Simulation summary

Crystal & Symmetry & Case & lab value & Method & Remark & Result \\
\hline
rhombohedral barium fluorosilicate (BaSiF6) & R-3m & - & a = 7.185, c = 7.01 Å (298 K, X-ray powder diffraction), density 4.29 g/cm³ (rhombohedral) & HSE06 & - & lattice constant a 7.254 Å; lattice constant c 7.018 Å; density 4.353 g/cm³; mean distance to the nearest neighbour 1.834 Å; shortest distance from Ba to its first shell of neighbours 2.826 Å; longest distance from Ba to its first shell of neighbours 2.860 Å \\
tetragonal Ag4SnSb (silver tin antimonide) & P4/mmm & (110) biaxial strain, ε = +1.5% & - & HSE06 & doubtful: the k-mesh, or the interpolation on it, may be too coarse & volume 20.6 Å³/atom \\
cubic V4SnTe8 (vanadium tin telluride) & F-43m & - & - & SevenNet-l3i5 (machine-learned potential) & - & shear modulus (Hill average) 8.42 GPa; Young's modulus (Hill average) 23.34 GPa; elastic constant C11 41.69 GPa; elastic constant C12 30.78 GPa; elastic constant C44 11.25 GPa; Poisson's ratio (Hill average) 0.387 \\
tetragonal Al1 Ga2 N1 P2 & I-4m2 & - & - & MS-PBEl & doubtful: the cell isn't fully relaxed & electron effective mass 0.18 m_e \\
trigonal Ta2NbV3C3 (tantalum niobium vanadium carbide) & P3m1 & - & - & r2SCAN & - & resistivity from phonons at 300 K (in the basal plane) 26.59 μΩ cm; resistivity from phonons at 300 K (along c) 22.91 μΩ cm; electron-phonon coupling constant λ 0.195; electrons' mean free path at 300 K 11.04 nm \\
monoclinic Cd3 Mg1 Se1 Te3 & Pm & - & - & TASK & - & hole mass (harmonic mean over directions) 0.345 m_e \\
orthorhombic Bi1 In2 O8 Sb1 & Immm & - & - & HSE06 & - & calculated band gap 1.44 eV \\
open-framework silicon (Si24) & - & (010) biaxial strain, ε = +0.5% & unstrained Si (diamond cubic, Fd-3m): highest zone-centre phonon 520 cm⁻¹ (single crystal, micro-Raman) & HSE06 & without LO-TO splitting & highest zone-center phonon 540 cm-1 \\
Fe5CoTe6 & R-3 & - & - & PET-OMat-S (machine-learned potential) & - & formation energy 0.06 eV/atom \\
triclinic Cs2 Na2 S3 Se1 Zr1 & P1 & in the unit cell of Cs2Ag2ZrS3Se & - & r2SCAN & - & static dielectric constant 7.0 \\
tetragonal C4 Hg1 Mg1 N4 S4 & I-4 & - & - & r2SCAN+rVV10+SOC & doubtful: it relaxed to a cell whose proportions differ from the given one's by over 8% & calculated smallest direct gap 2.960 eV \\
GaAl2As3 & I-4m2 & -1.2% biaxial strain in the (110) plane & - & r2SCAN & - & energy relative to the unstrained cell 2.608 meV/atom; mean in-plane stress, positive in tension -1.518 GPa \\
hexagonal Bi1 Sb1 Sc2 & P6_3/mmc & at 2 GPa & - & r2SCAN+SOC & - & calculated band gap 0.00 eV \\
trigonal Al3 As3 S2 Se1 Si3 & P31m & - & - & PBEsol+D3(BJ) & - & electron effective mass 0.40 m_e \\
tetragonal Zr-Ti-Ag-In compound ZrTiAgIn & P4mm & in the unit cell of ZrTiCuIn & - & rSCAN & doubtful & mean Fermi velocity 3.408 10⁵ m/s \\
SnSe2 & Fd-3m & - & SnSe2 (P-3m1): formation enthalpy -124.7 kJ/mol (298 K) & rev-vdW-DF2 & - & formation energy -0.35 eV/atom \\